First-principles data

We ran DFT (LDA) on an isolated sheet of alpha-GeSe (layer count 3) and found that its ionization potential (IP) is 4.7 eV. In experiments on GeSe (orthorhombic layered, Pnma), the ionisation energy is 5.48 eV (XPS).
When the (110) facet of AsGa (10.0 Å thick) is calculated with PBE+SOC, the ionization potential (IP) is 4.8 eV. In the lab, it shows an ionisation energy of 5.5 eV (zinc blende, single crystal, (110) face, cleaved in UHV).
When the (11$\bar{2}$0) facet of 3R-CuInO$_2$ (8.3 Å thick) is calculated with revPBE, the ionization potential (IP) is 4.2 eV.
When an isolated sheet of 4H-GaSe (1-layer slab) is calculated with r2SCAN+D3(BJ), the ionization potential (IP) is 6.2 eV. As measured, GaSe (P-6m2) has an ionisation energy of 5.4 eV (ultraviolet photoemission in ultrahigh vacuum).
When an isolated sheet of Sb$_2$SeTe$_2$ (R3m) (1-layer slab) is calculated with PBE+D3(BJ) (remark: doubtful), the ionization potential (IP) is 4.9 eV.
We ran DFT-HSE06 on a (110) film of ThSiO4 (about 13 Å thick, with Se for the outermost O) and found that its ionization potential (IP) is 5.9 eV.
We ran DFT-PBEsol on the (11-20) surface of ScInO3 (R3c) (10.8 Å film) and found that its ionization potential (IP) is 6.6 eV.
We ran r2SCAN+rVV10 on an isolated sheet of Ge$_2$Sb$_4$SeTe$_7$ (Cm) (layer count 2) (remark: doubtful) and found that its ionization potential (IP) is 4.3 eV.